Calculated properties

1T-manganese diselenide by DFT-r2SCAN -> bulk modulus 23 GPa; vs experiment: MnSe2 (Pa-3): bulk modulus = 56.1 GPa (powder, synchrotron X-ray diffraction in a diamond-anvil cell)
Hf₃Co₂Si₃ (#63) by DFT-r2SCAN (remark: the magnetic order is undecided) -> maximum magnetic moment on an individual atom 0.67 μB, Js 0.13 T, magnitude of the spin polarisation of the Fermi-level density of states 24 %, energy of the lowest non-ferromagnetic order relative to the ferromagnetic state 1 meV per magnetic atom
PmCuO₂ (#166) by the study of doping limits (r2SCAN, against HSE06's band edges) -> p-type doping limit above the VBM 0.28 eV, n-type pinning energy below the CBM 1.16 eV
TaPt₇ (#123) by DFT-r2SCAN -> atomic volume 15 A^3/atom
Cs2La2Te3 (R-3m) by vdW-DF-cx -> density 4.81 g/cm³, energy relative to competing phases 73 meV per atom, density of states at the Fermi level 0.50 per eV per atom
SnTeO₄F₂ (#14) by r2SCAN+rVV10 -> magnetic moment 0.0 μB/atom
Cr3TiS6 (P-31c), (11-24) surface by PET-MAD, on structures that it relaxed and DFT didn't (remark: on (11−24), C next to Cr, H to S) -> MLIP activation barrier Ea for CH₄ dissociation from the gas phase at MLIP-optimized geometries 1.28 eV, energy barrier for CH₄(ads) dissociation from a machine learning force field (MLFF), with structures optimised by the same model 1.63 eV, transition-state energy for CH₄ dissociation (MLIP energies and geometries) 1.28 eV, E_ads(dissociated CH₄, adjacent fragments, MLIP//MLIP) 0.89 eV
La₂Pt₅Bi₃ (#72), (1 0 1)-oriented surface by DFT-r2SCAN -> surface formation energy 0.6 J/m²